crystal & space group & case & method & remark & result & measured \\
\hline
Y2AgGa & Amm2 & - & DFT-r2SCAN & - & energy of formation -0.52 eV per atom & - \\
Sc3Pt2Ga & P4/mmm & - & DFT-HSE06 & - & computed band gap 0.00 eV & - \\
Zr$_{4}$N & Pm$\bar{3}$m & - & SCAN & - & density of states within about 0.2 eV of the Fermi level 0.849 states/eV per atom & - \\
Ir$_{3}$Rh & Pm$\bar{3}$m & - & DFT-r2SCAN & - & lowest optical phonon at the zone centre (negative if imaginary) 137.2 cm⁻¹ & - \\
CuAl4GaO8 & R3m & - & DFT-HSE06 & - & elastic Debye temperature 705.0 K & - \\
Ca$_{2}$Mg$_{2}$Au$_{4}$AlGa & C222 & - & DFT-PBEsol & - & lowest optical phonon at the zone centre (negative if imaginary) 42.48 cm⁻¹ & - \\
TiVGe$_{4}$ & F222 & - & HISS & - & computed band gap 0.00 eV & - \\
YZr2Al & P4/mmm & on the lattice of ScZr2Al & MS2 & - & computed band gap 0.00 eV & - \\
Li2In2S3Se & C2 & - & DFT-r2SCAN & - & mean electronic relative permittivity 4.806; long-wavelength refractive index (mean over directions) 2.192 & - \\
SrPtGe3 & I4mm & at 5 GPa & SevenNet-0 (machine-learned potential) & without LO-TO splitting & top optical phonon 222 cm⁻¹ & - \\
Al3AsSb2 & P3m1 & - & EV93 & - & mean electron mass 0.14 electron masses & - \\
As$_{4}$S$_{3}$O & P1 & - & HSE06+D3(BJ) & doubtful: it includes the strain energy of another functional's geometry & energy of formation -0.20 eV per atom & - \\
Al3GaS2Se4 & Cm & - & DFT-HSE06 & - & computed band gap 3.02 eV & - \\
MoN & P6$_{3}$/mmc & -0.75% uniaxial strain parallel to [0001] & AM05 & - & computed band gap 0.00 eV & unstrained MoN (P63mc): band gap 0 eV (a metal, no gap) \\
LiSrP & P-6m2 & -2.4% biaxial strain in the (11-20) plane & CHGNet 0.3.0 (machine-learned potential) & - & volume 22.2 Å³ per atom & - \\
Rb$_{5}$H$_{4}$Cl & Immm & - & DFT-PBEsol & - & computed smallest direct gap 3.065 eV & - \\
SrCaNCl & P-6m2 & - & PET-MAD-S 1.6 (machine-learned potential) & - & shear modulus (Hill average) 35.15 GPa; Young's modulus (Hill average) 86.84 GPa; energy relative to the P63mc structure 1.14 meV/atom; Poisson's ratio (Hill average) 0.235; longitudinal speed of sound in a polycrystal 5.397 km/s; transverse speed of sound in a polycrystal 3.175 km/s & - \\
Pd$_{3}$Pt$_{2}$AuIn$_{6}$ & Immm & - & DFT (LDA) & doubtful: it includes the strain energy of another functional's geometry & energy of mixing from PdPtIn2 and PdAuIn2 in the Fm-3m structure -2.824 meV/atom & - \\
CdSbO$_{2}$F & P2$_{1}$/m & - & HSE06+D3(BJ) & without LO-TO splitting & top optical phonon 692 cm⁻¹ & - \\
Ba$_{3}$SrAg$_{4}$P$_{2}$As$_{2}$ & Cm & - & DFT-r2SCAN & - & energy of formation -0.91 eV per atom & - \\
MgLuAu2Zn2 & P-3m1 & - & HSE12 & - & density of states within about 0.2 eV of the Fermi level 0.322 states/eV per atom & - \\
Sn$_{3}$Ge$_{5}$ & Pmm2 & - & SevenNet-l3i5 (machine-learned potential) & without LO-TO splitting & top optical phonon 222 cm⁻¹ & - \\
CaNbNO$_{2}$ & P4mm & - & DFT-r2SCAN & doubtful: two programs disagree under PBEsol & mean linear thermal expansion coefficient at 300 K 4.934 10⁻⁶/K & - \\
NbCoSi$_{2}$ & P4/nmm & - & DFT-HSE06 & - & computed band gap 0.00 eV & - \\
Cu$_{2}$Al$_{3}$ & P$\bar{3}$m1 & - & DFT-PBEsol & without LO-TO splitting & top optical phonon 355 cm⁻¹ & - \\
BaInBi & P3m1 & - & DFT-PBEsol & - & mean electron mass 0.16 electron masses & - \\
LaAgIn$_{5}$ & P4/mmm & - & r2SCAN+SOC & - & volume 25.8 Å³ per atom & - \\
NbPtSi & P63mc & - & SCAN+rVV10 & - & energy of formation -0.80 eV per atom & - \\
Sc$_{2}$S & P$\bar{3}$m1 & +2.4% uniaxial strain parallel to [1$\bar{1}$00] & SCAN & - & density of states within about 0.2 eV of the Fermi level 1.009 states/eV per atom; mean Fermi velocity 2.423 10⁵ m/s & - \\
Sb$_{3}$GaS$_{3}$Se$_{3}$ & R3 & - & DFT-PBEsol & - & density 4.982 g/cm³; mean distance to the nearest neighbour 2.551 Å; lattice constant a 6.826 Å; lattice constant c 19.04 Å; mean distance from the Sb site to its 6 nearest neighbours 2.818 Å & - \\
AlBN$_{2}$ & Pmc2$_{1}$ & 4 GPa & DFT-r2SCAN & - & lowest optical phonon at the zone centre (negative if imaginary) 264.6 cm⁻¹; mean lattice thermal conductivity at 300 K 75.00 W/(m K); mean lattice thermal conductivity at 300 K with a single isotope of each element 76.39 W/(m K) & - \\
BiSbS$_{2}$F$_{2}$ & Pmn2$_{1}$ & - & DD-r2SCANH & - & computed smallest direct gap 2.737 eV & - \\